Simulation summary

YScAlN3 in P3m1
functional: PET-OMat-S (machine-learned potential)
cell volume per atom: 11.5 A^3/atom

CuNiS2 in P-6m2
functional: MACE-MPA-0 (machine-learned potential)
cell volume per atom: 16.2 A^3/atom

KLaBi in I4/mmm
functional: PET-OMAD-S (machine-learned potential)
cell volume per atom: 39.9 A^3/atom

V2Mo2O11 in R-3m, under uniaxial strain of -1.5% in the [0001] direction
functional: PBE+D3(BJ)
cell volume per atom: 13.9 A^3/atom

Nb2S3Te in P3m1
functional: PBE+D3(BJ)
cell volume per atom: 20.2 A^3/atom

Ti3Mo3Al2C4 in P3m1
functional: PBEsol
cell volume per atom: 12.1 A^3/atom

YNbO4 in P-4m2, at a pressure of 15 GPa
functional: r²SCAN
cell volume per atom: 10.7 A^3/atom
experiment: YNbO4 (C2/c) at ambient pressure: volume = 12.22 Å³/atom (diffraction)

Mo2SSe3 in P3m1
functional: SevenNet-0+D3(BJ) (machine-learned potential)
cell volume per atom: 19.4 A^3/atom

NiAg in R-3m
functional: PBE
cell volume per atom: 14.4 A^3/atom

ordered Ta0.5Nb0.5C in P-6m2
functional: PBE
cell volume per atom: 11.6 A^3/atom

KNaFeF4 in I4mm, -2% uniaxial strain along [001]
functional: SevenNet-l3i5+D3(BJ) (machine-learned potential)
cell volume per atom: 15.1 A^3/atom

Ti3Co3PbSi2 in P-62m
functional: r²SCAN
cell volume per atom: 14.3 A^3/atom

CdTe in P6222
functional: BLYP+D3(BJ)
cell volume per atom: 30.3 A^3/atom
experiment: CdTe (F-43m): volume = 34.01 Å³/atom (diffraction)

rock-salt ZrN in Fm-3m
functional: MS2
cell volume per atom: 11.9 A^3/atom
experiment: volume = 11.99 Å³/atom (diffraction)

NiFe2 in I4/mmm
functional: PET-OMat-S (machine-learned potential)
cell volume per atom: 11.4 A^3/atom

NaGdSSe in R3m, biaxially strained by -3% in the (0001) plane
functional: PBEsol
cell volume per atom: 23.1 A^3/atom

ordered CuIn0.5Al0.5Se2 in P-3m1, under uniaxial strain of +0.75% in the [11-20] direction
functional: PBE
cell volume per atom: 25.1 A^3/atom

Pb2AlTaO6 in P4/mmm, biaxially strained by -0.5% in the (001) plane
functional: PBE
cell volume per atom: 12.5 A^3/atom

Mg3Sb2As2P2 in Cmm2, under uniaxial strain of +0.5% in the [010] direction
functional: r²SCAN
cell volume per atom: 26.8 A^3/atom

Fe13Co3 in P4/mmm, biaxially strained by +3% in the (001) plane
functional: r²SCAN
cell volume per atom: 11.8 A^3/atom

ordered Ge0.1Si0.9 in I-4
functional: PBEsol
cell volume per atom: 20.3 A^3/atom

Ge5SiN8 in F-43m, +1.5% uniaxial strain along [001]
functional: PET-MAD-S 1.6 (machine-learned potential)
cell volume per atom: 9.6 A^3/atom

Ni3Te2 in P21/m, biaxially strained by -0.5% in the (001) plane
functional: revPBE
cell volume per atom: 17.8 A^3/atom
experiment: unstrained Ni3Te2 (P21/m): volume = 17.41 Å³/atom (diffraction)

ordered Ca3Si0.5Ge0.5O in Imm2, under uniaxial strain of +0.8% in the [100] direction
functional: PBE
cell volume per atom: 21.4 A^3/atom